Computed values

crystal & space group & system & measured & theory & remark & result \\
\hline
ReSTe & F-43m, No. 216 & +3% uniaxial strain along [110] & unstrained ReSTe (F-43m): volume 21.19 Å³/atom (diffraction) & r²SCAN & - & cell volume per atom 22.0 A^3/atom \\
Sc2In2P3F3 & C2, No. 5 & - & - & r²SCAN & - & me* 0.28 m_0 \\
Ba2CoOsO6 & Fm-3m, No. 225 & - & - & r²SCAN & not the ground state & magnetization M 0.47 μB per atom \\
Sr2CaRuO6 & I4/m, No. 87 & - & - & MACE-MPA-0 (machine-learned potential) & - & formation energy per atom -2.33 eV atom⁻¹ \\
CsGa6 & Pm-3m & - & - & vdW-DF2 & - & lowest zone-center optical phonon frequency (negative if imaginary) -48.12 cm^-1 \\
LuCu5 & P6/mmm, No. 191 & on the lattice of LuNi5 & - & WC & - & DOS near EF (about ±0.2 eV) 0.499 states/eV per atom \\
MgPbSn2Se4 & P2/m, No. 10 & +3.6% shear strain between [100] and [010] & - & DFT-LDA & - & calculated band-gap energy 0.00 eV \\
AlB2-type vanadium diboride & - & -2.4% biaxial strain in the (0001) plane & unstrained VB2 (P6/mmm): volume 7.93 Å³/atom (295 K, diffraction) & GGA-PBEsol & - & cell volume per atom 7.4 A^3/atom \\
Ba3HfZr2As6 & C2/m, No. 12 & - & - & DFT-LDA & doubtful: it includes the strain energy of another functional's geometry & formation energy per atom -1.10 eV atom⁻¹ \\
Sr2CaMgCl8 & Cmmm & +2% biaxial strain in the (100) plane & - & MN12-SX & - & calculated band-gap energy 5.74 eV \\
C4H6 & C2/m, No. 12 & - & - & rVV10 & - & me* 0.69 m_0 \\
Ba2Ca2Sb2Se & I4/mmm, No. 139 & - & - & HSE & - & formation energy per atom -1.44 eV atom⁻¹ \\